Simulation summary

crystal; space group; system; functional; result; measured
Se2 Si1; I-42d; -; DFT-r2SCAN; average volume per atom 52.5 Å^3/atom; Se2 Si1 (Ibam): volume 28.25 Å³/atom (diffraction)
CuTe; R-3m; (10-17) surface; r2SCAN+D4; work function φ 5.17 eV; -
Cd2SnO4; Pbca; -; DFT-r2SCAN; "volumetric mass density 7.42 g/cm³; decomposition energy (negative if stable) 29 meV per atom; atomization energy per atom 3.89 eV per atom"; -
Er1 F1 O1; P21/c; (111)-oriented surface; DFT-r2SCAN; surface energy σ 0.99 J/m2; -
Ba4 Ge2 O1; P21/m; -; r2SCAN+rVV10; net spin moment 0.00 μB per atom; -
Mg3ZnN; Pm-3m; (100) surface; DFT-r2SCAN; surface energy σ 0.84 J/m2; -
Co4Pt; I4/m; -; DFT-r2SCAN; incompressibility 206 GPa; -
F1 Nb2 O12 P2 Ta1; P21/c; point defect H_i; the study of a defect in HSE06 (with r2SCAN+rVV10's lattice and size correction); "depth of the hydrogen interstitial donor level below the conduction band edge, from HSE06 0.37 eV; distance of the deepest charge transition level from the closer band edge, calculated with HSE06 0.37 eV; HSE06 ΔE_form(H_i, q = +1) at the top of the valence band with the chemical potential taken from H2 gas -2.90 eV"; -
Ba1 H4 Zn1; Pnma; (211)-oriented surface; DFT-r2SCAN; surface energy σ 0.44 J/m2; -
Hf2 In1 Rh2; P4/mbm; -; DFT-r2SCAN; theoretical band-gap energy 0.00 eV; -
Rh; Fm-3m; -; DFT-r2SCAN; average volume per atom 13.7 Å^3/atom; volume 13.75 Å³/atom (diffraction)
Mg1 O9 Zr4; I-4; (211)-oriented surface; DFT-r2SCAN; surface energy σ 1.52 J/m2; -